Computed values

Within r²SCAN+rVV10, PbSb2O6-type calcium metaantimonate [P-31m] is found to have a calculated band gap of 3.66 eV. When it is measured, the band gap is 3.6 eV (layered structure).
Y2Al [Pnma] (wavelength: 633, thickness: 10) was studied in PBEsol, from the optical spectrum, where its plasma energy of the free electrons equals 2.29 eV.
Within HSE06 hybrid DFT, rhombohedral GeCl₃ [R-3] is found to have a calculated band gap of 4.53 eV.
Within r2SCAN meta-GGA, tetragonal magnesium thioaluminate [I-4] is found to have a density of 2.21 g/cm³, an energy above competing phases of 6 meV/atom and a cohesive energy of 4.35 eV/atom.
Na3(SeO3)F [R3m] was studied in r²SCAN, of the electrons alone, at long wavelengths, where its refractive index equals 1.601 and its birefringence equals 0.074.
orthorhombic SrMgH₄ [Cmc2₁] was studied in r²SCAN+rVV10, where its hole mass in the heaviest direction equals 0.94 mₑ, its holes' distance to the next band at their edge equals 1.34 eV, its electrons' least distance to the next band, among the states near their edge equals 0.55 eV and its holes' least distance to the next band, among the states near their edge equals 1.06 eV.
Within HSE06+D3, NiAs-type manganese selenide [P6₃/mmc] is found to have a volume of 19.1 Å³/atom. Experiment gives MnSe (P63mc) a volume of 24.70 Å³/atom (diffraction).
Within r2SCAN meta-GGA, antiperovskite Cr₃GaN [Pm-3m] (spin-unpolarized) is found to have a volume of 10.9 Å³/atom.
tetragonal CsKNa [P4/nmm] was studied in r²SCAN+rVV10, where its energy of formation equals 0.04 eV/atom.
Within r²SCAN+D4, HgCl·H2O [C2] is found to have a density of 5.10 g/cm³ and an energy above competing phases of 40 meV/atom.
AuCl [I41/amd] was studied in r2SCAN meta-GGA, where its hole mass in the heaviest direction equals 1.92 mₑ, its holes' distance to the next band at their edge equals 0.68 eV, its electrons' least distance to the next band, among the states near their edge equals 0.18 eV and its holes' least distance to the next band, among the states near their edge equals 0.59 eV.
tetragonal Sc₄PbCBi [I4mm] was studied in DFT (PBEsol), where its shear modulus equals 41 GPa and its Young's modulus equals 106 GPa.
CaN8 [Im-3m] was studied in r2SCAN meta-GGA, where its volume equals 19.2 Å³/atom.
Within GW (G0W0@r²SCAN), Zn3WN4 [P-43m] (start: r²SCAN) is found to have a calculated band gap of 3.15 eV. Experiment gives Zn3WN4 (Pmn21) a band gap of 4.0 eV (powder, diffuse reflectance).
Within G0W0 with the Wannier-Mott model (from r²SCAN), rhombohedral W₂PSe₄Cl₃ [R3] (remark: with the binding by the Wannier-Mott model) is found to have a calculated optical gap by G0W0 and the Bethe-Salpeter equation of 1.95 eV.
cubic RhSbTe [P2₁3] was studied in HSE06 hybrid DFT, where its calculated band gap equals 0.75 eV.